Calculated properties

Q: What does PET-OMat-S (machine-learned potential) give for Y2Co3RuP4 (C222)?
A: The K0 is 152 GPa.

Task: estimate the DFT (PBEsol) result for SrPbAlTaO6 (F-43m).
Answer: K0 186 GPa

Task: estimate the MACE-MPA-0 (machine-learned potential) result for ordered Ba1.5Ca2.5Cd (P1).
Answer: K0 16 GPa

Q: What does DFT (PBEsol) give for LiInSe2 (P-4m2)?
A: The K0 is 36 GPa.

Task: estimate the DFT (PBEsol) result for Ag2GeHgSe3Te (Cm).
Answer: K0 46 GPa

Task: estimate the PET-OMat-S (machine-learned potential) result for Cu2FeO6Sr3 (C2/m).
Answer: K0 101 GPa

Q: What does DFT (PBEsol) give for B1 CaSe?
A: The K0 is 52 GPa.
In experiments on it, the bulk modulus is 51 GPa.

Task: estimate the MACE-MPA-0 (machine-learned potential) result for BNi2Rh3Ti3 (P-62m).
Answer: K0 198 GPa

Q: What does DFT (PBEsol) give for AgCdCsSe2 (Cmme)?
A: The K0 is 19 GPa.

Q: What does DFT (PBEsol) give for ordered In0.625Ga0.375Sb (I-4m2)?
A: The K0 is 45 GPa.

Q: What does SevenNet-l3i5 (machine-learned potential) give for Hf3Mg3Ni5Pd (Cmm2)?
A: The K0 is 95 GPa.

Q: What does AFQMC give for cubic AsB?
A: The K0 is 142 GPa.
As measured, it has a bulk modulus of 148 GPa (zinc blende).

Task: estimate the PET-MAD-S 1.6 (machine-learned potential) result for CdPb2SnTe4 (P2/m).
Answer: K0 41 GPa

Q: What does DFT (PBEsol) give for Zr4PtCu (Cmmm)?
A: The K0 is 135 GPa.

Q: What does DFT (PBEsol) give for Al2Sc2Zr (I4/mmm)?
A: The K0 is 78 GPa.

Q: What does DFT (PBEsol) give for AuCuNi2 (Cmmm)?
A: The K0 is 197 GPa.